Simulation summary

HSE06 run on YSc2AlN4 (Cmmm), +2.4% biaxial strain in the (010) plane finished: theoretical VBM–CBM gap = 1.27 eV
LDA run on monoclinic ordered PbCdS1.5Te0.5 (Cm), +0.8% [010] uniaxial strain (remark: doubtful: it relaxed to a cell whose proportions differ from the given one's by over 8%) finished: theoretical VBM–CBM gap = 0.29 eV
r²SCAN run on orthorhombic Al2PtCo2La (Cccm) finished: transverse elastic wave velocity in the polycrystal = 2.985 km s⁻¹, Debye temperature from elastic constants = 390.5 K
r2SCAN+rVV10 run on orthorhombic WOF3 (Cmcm) finished: V/N = 12.3 Å³ per atom
PBEsol run on tetragonal Hf4CN2 (I4/mmm) finished: lowest optical phonon frequency at Γ (imaginary shown as negative) = 128.8 cm-1, phonon-limited basal-plane resistivity at 300 K = 33.09 μΩ·cm, phonon-limited resistivity along the c axis at 300 K = 29.58 μΩ·cm, electron-phonon coupling parameter = 0.623, electron mean free path at 300 K = 3.932 nm
r²SCAN run on orthorhombic ordered Cd0.5Zn0.5Te (Pmm2), under biaxial strain of +1% in the (001) plane finished: lowest optical phonon frequency at Γ (imaginary shown as negative) = 28.67 cm-1
PET-MAD-S 1.6+D3(BJ) (machine-learned potential) run on monoclinic ordered In0.5Ga0.5Br3 (C2) finished: Hill shear modulus = 10.03 GPa, VRH-averaged elastic modulus E = 25.22 GPa, ν_H = 0.258
r2SCAN+rVV10 run on monoclinic ZnMn3S2Te2 (Pm), sheared by +3.6% between the [001] and [010] axes finished: maximum local spin moment = 4.430 μB
HSE06 run on tetragonal AgLiB2Se4 (I-4), in the LiAgB2S4 lattice finished: average nearest-neighbour interatomic distance = 2.095 Å, avg. NN distance at the Se site (2 neighbors) = 1.990 Å
TM run on tetragonal Au2WTi3 (P4/mmm) (remark: doubtful) finished: maximum local spin moment = 0.715 μB
LDA run on half-Heusler BiPdLa finished: E_form = -1.01 eV atom⁻¹
vdW-DF3-opt1 run on tetragonal TaTe4 (tantalum tetratelluride) (P4/mcc), +1.6% [001] uniaxial strain finished: strain energy per atom = 1.815 meV per atom, uniaxial stress (tension positive) = 1.543 GPa
r²SCAN run on tetragonal ordered SrS0.5Te0.5 (P4/nmm) (remark: without LO-TO splitting) finished: maximum zone-center phonon frequency (no LO-TO splitting) = 271 cm-1
MACE-MPA-0 (machine-learned potential) run on tetragonal PdRuP (P4/nmm) finished: compression modulus = 142 GPa
r2SCAN+rVV10 run on rhombohedral SrI2 (strontium iodide) (R-3m) finished: V/N = 45.7 Å³ per atom [observed: SrI2 (Pbca): volume 41.18 Å³/atom (diffraction)]
LDA run on chalcopyrite magnesium germanium arsenide finished: E_form = -0.25 eV atom⁻¹
r²SCAN run on rhombohedral GaIn4N4Sb (R3m) finished: E_form = -0.06 eV atom⁻¹
WC run on Sc2NiAs (Amm2), -3% biaxial strain in the (001) plane finished: density of states within about 0.2 eV of the Fermi energy = 0.656 states/eV per atom, mean Fermi speed = 2.684 10⁵ m/s
vdW-DF2 run on cubic Li6AsO5I (F-43m) finished: theoretical E_g^dir = 2.845 eV
PET-OMat-S+D3(BJ) (machine-learned potential) run on orthorhombic MgCaSrAsP (Cmc21) finished: compression modulus = 48 GPa
PBEsol run on orthorhombic MoPAs (Cmc21), under biaxial strain of -1.5% in the (001) plane finished: density of states within about 0.2 eV of the Fermi energy = 0.162 states/eV per atom, strain energy per atom = 7.588 meV per atom, half-trace of the in-plane stress tensor (compression negative) = -5.358 GPa
LDA run on tetragonal GeSe2 (germanium diselenide) (I-42d) (remark: doubtful: it relaxed to a cell whose proportions differ from the given one's by over 8%) finished: V/N = 25.2 Å³ per atom
PBEsol run on rhombohedral B4N2PAs (R3m), uniaxial ε_[11-20] = +2.4%, ε_⊥ = 0 finished: lowest optical phonon frequency at Γ (imaginary shown as negative) = 151.3 cm-1
PBEsol run on tetragonal KNaSeO4 (I-4) finished: V/N = 20.6 Å³ per atom